DFT-HSE06 gives rhombohedral Ga2Al3As5 (No. 160) (at the lattice parameters of Ga2Al3P5) a theoretical direct gap Eg,dir of 2.573 eV.
DFT-PBEsol gives Ba2SSe (R3m) (on the lattice of Sr2SSe) a theoretical direct gap Eg,dir of 1.847 eV.
DD-r2SCANH+SOC gives Ba3V2O8 (R-3m) a theoretical direct gap Eg,dir of 6.832 eV. In the lab, it shows a band gap of 3.8 eV (powder, diffuse reflectance).
HISS gives trigonal Mo4S3Se2Te3 (No. 156) a theoretical direct gap Eg,dir of 0.714 eV.
DFT-PBEsol predicts that tetragonal SrSn2S3 (No. 139) (remark: doubtful: the gap is so narrow that the bands may be crossed or inverted) has a theoretical direct gap Eg,dir of 0.090 eV.
MN15-L gives rhombohedral CuGePS (No. 160) (at the lattice parameters of CuGePSe) a theoretical direct gap Eg,dir of 0.187 eV.
SCAN0 gives tetragonal AgCuCdSiSe4 (No. 82) (at the lattice parameters of AgCuZnSiSe4) a theoretical direct gap Eg,dir of 2.561 eV.
GW (G0W0@HSE06) predicts that NbRhSn half-Heusler (+1.5% axial strain along [111] at fixed cross-section) has a theoretical direct gap Eg,dir of 1.477 eV.
DFT (LDA) predicts that tetragonal LiCuSc2Se4 (No. 121) has a theoretical direct gap Eg,dir of 1.558 eV.
r2SCAN+rVV10 gives CuAuCdSiTe4 (I-4) a theoretical direct gap Eg,dir of 0.406 eV.
WC predicts that rutile SnO2 (P42/mnm) has a theoretical direct gap Eg,dir of 0.989 eV. In experiments on it, the band gap is 3.6 eV (300 K, optical).
DFT (LDA) gives tetragonal MgY2ZrN4 (No. 121) a theoretical direct gap Eg,dir of 2.099 eV.
SCAN+rVV10 gives monoclinic Ge3S5Se (No. 8) (biaxially strained by +2% in the (001) plane) a theoretical direct gap Eg,dir of 0.464 eV.
WC predicts that cubic Cd3ZnS4 (No. 215) has a theoretical direct gap Eg,dir of 1.111 eV.
DFT-HSE06 predicts that monoclinic Sn5S2SeTe2 (No. 12) (at the lattice parameters of Pb5S2SeTe2) has a theoretical direct gap Eg,dir of 0.327 eV.
r2SCAN+D3(BJ)-ATM gives monoclinic Mg6SSe2Te3 (No. 6) (biaxially strained by -2.4% in the (100) plane) a theoretical direct gap Eg,dir of 2.502 eV.
CAM-B3LYP predicts that YSc2InN4 (R3m) has a theoretical direct gap Eg,dir of 6.030 eV.
vdW-DF2 predicts that rhombohedral NaGeCl3 (No. 161) (biaxially strained by +2.25% in the (0001) plane) has a theoretical direct gap Eg,dir of 3.048 eV.
QSGW gives half-Heusler TiPtGe (No. 216) a theoretical direct gap Eg,dir of 2.439 eV.
DFT-PBEsol gives trigonal Mg3Ga3Si2TaO14 (No. 150) a theoretical direct gap Eg,dir of 3.782 eV.
DD-PBE0 gives tetragonal Zn2STe (No. 115) (+1.6% axial strain along [001] at fixed cross-section) a theoretical direct gap Eg,dir of 1.714 eV.
RS-DDH+SOC predicts that scheelite lutetium niobate (No. 88) has a theoretical direct gap Eg,dir of 5.947 eV.
HSE12s+SOC gives double perovskite NaLa2TaO6 (biaxially strained by -0.8% in the (010) plane) a theoretical direct gap Eg,dir of 6.156 eV, an energy relative to the unstrained structure of 0.955 meV per atom and an average in-plane normal stress (+ tensile, − compressive) of -1.415 GPa.
DFT-PBEsol predicts that rhombohedral CuTaO3 (No. 148) has a theoretical direct gap Eg,dir of 1.454 eV. As measured, CuTaO3 (R-3c) has a band gap of 2.23 eV (powder, diffuse reflectance).